Calculated properties

| formula | symmetry | system | method | remark | result | experiment |
|---|---|---|---|---|---|---|
| tetragonal Li4AgI5 | I4/mmm | - | DFT (PBE) | - | hole mass (harmonic mean over directions) 0.454 m_e | - |
| tetragonal Ta3NbO10 | P4mm | - | HSE06@PBE | - | calculated band gap 3.18 eV | - |
| CaYPS | P4/mmm | - | TPSS | - | density of states within about 0.2 eV of the Fermi level 0.020 states/eV per atom | - |
| trigonal Ga3PAs2 | P3m1 | - | DFT (PBEsol) | without LO-TO splitting | top optical phonon 354 cm-1 | - |
| beta-silicon nitride | P6_3/m | starting from the P63 structure | SCAN | - | calculated band gap 4.97 eV | Si3N4 (amorphous): band gap 5.0 eV (stoichiometric) |
| tetragonal Y2NiIn8 | P4/mmm | - | DFT (PBE) | - | volume 23.6 Å³/atom | - |
| GaP (gallium phosphide) | - | - | GW (G0W0 from PBE) | - | calculated smallest direct gap 2.293 eV | smallest direct gap 2.78 eV (zincblende, 300 K) |
| orthorhombic Hg2TeO3 (mercury(I) tellurite) | Pma2 | P = 1 GPa | r²SCAN+D3(BJ) | - | volume 18.7 Å³/atom | Hg2TeO3 (Pma2) at ambient pressure: volume 19.69 Å³/atom (diffraction) |
| SnSi2CGe2 | P3m1 | -1% biaxial strain in the (0001) plane | DFT-LDA | - | volume 18.4 Å³/atom | - |
| Te5Se7 | P1 | - | DFT (PBEsol) | - | volume 27.1 Å³/atom | - |
| orthorhombic RuCoNiSi6 | Imm2 | - | DFT (PBEsol) | - | volume 13.4 Å³/atom | - |
| cubic Si3As4 | Fd-3m | - | MS2 | - | volume 19.4 Å³/atom | - |